Computed values

[r2SCAN+rVV10] Ni2Cu5(100) surface [C2/m], 12.4 Å thick: vacuum work function = 4.63 eV
[DFT-PBE] Si2CGe [R3m], neutral C-on-Ge antisite, 28-atom cell: mean radial displacement of the defect's first coordination shell (positive outward) = -0.397 Å, max. displacement of host atoms = 0.417 Å
[DFT (LDA)] LiIr(11-20) surface [P-6m2], 6.6 Å thick: specific surface energy = 2.66 J m-2
[DFT-PBE] Rb2SnF6(10-10) surface [P-3m1], 16.1 Å thick: IP = 7.41 eV
[DFT-r2SCAN] anatase HfO2(001) surface, 5.3 Å thick: calculated VBM–CBM gap = 4.31 eV; vs observed: bulk HfO2 (monoclinic, P21/c): band gap = 5.7 eV
[DFT-PBEsol] half-Heusler NiMnSb, Cu substituting for Ni, doped with 25% copper: lattice parameter along the a axis = 5.869 Å, mean dopant-site bond length (CN = 8) = 2.574 Å, per-atom volume change ΔV/V_0 = 2.568 %
[MACE-MPA-0 (machine-learned potential)] ordered Cd0.5Zn0.5Sn0.25Ge0.75O3 [R3]: V/N = 11.6 Å3/atom
[DFT-PBE] tetragonal Cu2HgI4(101) surface, 16.7 Å thick: specific surface energy = 0.06 J m-2
[DFT-PBE] InHF2 [P4/mmm], Ti substituting for In, 1 out of 8: lattice parameter along the a axis = 4.267 Å, c lattice constant = 3.730 Å, mean dopant-site bond length (CN = 2) = 1.860 Å, per-atom volume change ΔV/V_0 = 1.604 %
[DFT-PBE] L12 MnPt3(111) surface [Pm-3m], 4.5 Å thick: vacuum work function = 5.18 eV
[DFT (LDA)] ordered W0.5Mo0.5S2 [Cm], nanosheet, 1 monolayer: calculated direct band gap = 1.890 eV; vs observed: bulk W0.5Mo0.5S2 (alloy, P63/mmc): smallest direct gap = 1.85 eV (photoluminescence)
[PET-OMat-S (machine-learned potential)] CuAgCd [Cmcm]: V/N = 17.4 Å3/atom
[DFT-PBE] Sr3Hg2 [P4/mbm], neutral Sr vacancy (6-fold site), 30-atom cell: mean radial displacement of the defect's first coordination shell (positive outward) = 0.089 Å, max. displacement of host atoms = 0.293 Å
[rev-vdW-DF2] Fe2PCl [P4mm], nanosheet, 1 monolayer (remark: doubtful): mean NN distance = 2.185 Å, vertical height h between the lowest and highest atoms = 2.481 Å, lattice parameter along the a axis = 3.601 Å
[DFT (LDA)] InGaAlBSb4(010) surface [Cm], 8.5 Å thick (remark: doubtful: it includes the strain energy of another functional's geometry): specific surface energy = 0.44 J m-2
[rigid-ion Morse (force field)] ZrO2 [Pca21]: V/N = 11.4 Å3/atom; vs observed: volume = 11.28 Å³/atom (diffraction)
[DFT-PBE] PbBr2 [P-3m1], nanosheet, 1 monolayer: IP = 7.01 eV
[DFT (LDA)] AlB5N6 [Cm], nanosheet, 2 ML (remark: doubtful): electron affinity χ = 3.33 eV
[DFT-r2SCAN] 1T-SnSe2 [P-3m1], nanosheet, 3 ML: electron affinity χ = 5.30 eV; vs observed: SnSe2 (P-3m1): electron affinity = 5.18 eV (n-type)
[DFT (LDA)] α-SnO [P4/nmm], Sb substituting for Sn, 25% Sb: electronic density of states near the Fermi level (within about 0.4 eV) = 0.221 states/eV per atom
[HSE06@PBE] Tl3AsSe3(11-20) surface [R3m], 4.9 Å thick: IP = 4.93 eV
[HSE06@PBE] BaCl2, (10-10)-oriented slab, thickness ≈ 14 Å, F substituted for the outermost Cl: electron affinity χ = 1.57 eV
[r2SCAN+D3(BJ)] SiGe3C4 [P-43m]: ΔH_mix relative to SiC (F-43m) and GeC (F-43m) = 4.593 meV per atom
[SevenNet-0+D3(BJ) (machine-learned potential)] YIn2Cu3O6 [C2/m]: shear sound speed (polycrystalline) = 1.912 km/s, θ_D^el = 265.7 K
[DFT-PBE] In3AlN4 [Pm], neutral In vacancy (site 2 of 3), 32-atom cell: total spin moment m_s of the cell = 3.001 Bohr magnetons, maximum site-projected spin moment = 0.449 Bohr magnetons
[PET-OMAD-S (machine-learned potential)] ordered In0.5Ga0.5Te [P4/mmm], neutral antisite Ga on the Te sublattice (next to 4 Ga and 2 In), 32-atom supercell, referenced to the pure elements: energy of formation = 0.99 eV
[DFT (LDA)] ordered Hf0.75Zr0.25SSe [P3m1]: calculated direct band gap = 0.470 eV
[DFT (LDA)] CsFeSe2 [Immm], neutral Se vacancy defect (2-fold site), supercell of 32 atoms (remark: doubtful: the average over energy may be far from the value at the Fermi level itself, and can even change the other way): spin polarization P close to the Fermi level = 7.24 %
[revPBE] α-W(311) surface, 6.7 Å thick: vacuum work function = 3.50 eV; vs observed: work function = 4.53 eV ((311) face, photoelectric)
[DFT-r2SCAN] NbTiO4(100) surface [I-4m2], 3.9 Å thick: electronic density of states near the Fermi level (within about 0.2 eV) = 0.329 states/eV per atom
[DFT-PBEsol] ordered Hf0.5Zr0.5O2(010) surface [Pmmn], 5.4 Å thick: electron affinity χ = 2.19 eV
[PBE0@PBE] zinc-blende ZnS(110) surface [F-43m], 15.1 Å thick: calculated direct band gap = 4.279 eV; vs observed: bulk ZnS (sphalerite, F-43m): band gap = 3.6 eV (at Γ)